Within DFT-PBE, VHfTaC3 (space group P-3m1) (-1.6% uniaxial strain along [0001]) is found to have a volume of 11 Å³/atom.
Within HSE06@PBE, KH3F4 (space group R-3c) ([1-100] axis strained by +4.5%, remaining dimensions unchanged) is found to have a computed smallest direct gap of 9.414 eV.
Within PET-OMat-S (machine-learned potential), Hf5GaSn3 (space group P6_3/mcm) is found to have a volume of 21 Å³/atom.
Within DFT-PBEsol, a two-dimensional structure of TaMoS4 (uniaxially strained in-plane by +1%, normal to a shortest lattice vector, remaining dimensions unchanged) is found to have a density of states within about 0.2 eV of the Fermi level of 0.438 states/eV per atom, an energy relative to the unstrained cell of 0.963 meV/atom and a uniaxial stress, positive in tension of 1.212 N/m.
Experiment gives unstrained CsCl (Fm-3m) a volume of 43.24 Å³/atom (diffraction). Within PBEsol+SOC, rock-salt caesium chloride ((001)-plane biaxial strain: -2%) is found to have a volume of 39 Å³/atom.
Within GFN1-xTB (tight binding), GeSi4C5 (space group I-4m2) (+1.2% uniaxial deformation along [110]) (remark: doubtful) is found to have a hole mass (harmonic mean over directions) of 0.690 m_e.
Within DFT-r2SCAN, Ni4GeSi3 (space group Pm) is found to have a density of states within about 0.2 eV of the Fermi level of 0.254 states/eV per atom.
Within DFT-PBE, L12 TiCo3 (space group Pm-3m) (at 16 GPa) (remark: doubtful) is found to have a magnetic moment of 0.0 μB/atom.
Within BLYP, WMoCrN3 (space group R32) is found to have a computed band gap of 0.0 eV.
Within DFT-PBEsol, Au5Pd3Sn8 (space group P-3m1) ((0001)-plane biaxial strain: -1.5%) is found to have a density of states within about 0.4 eV of the Fermi level of 0.355 states/eV per atom, an energy relative to the unstrained cell of 4.132 meV/atom and a mean in-plane stress, positive in tension of -2.115 GPa.
Cs2ClBr (space group P4/mmm) was studied in DFT-PBE, where its volume equals 40 Å³/atom.
Within HSE06@PBE, HfSnO4 (space group Cmmm) is found to have a computed band gap of 4.2 eV.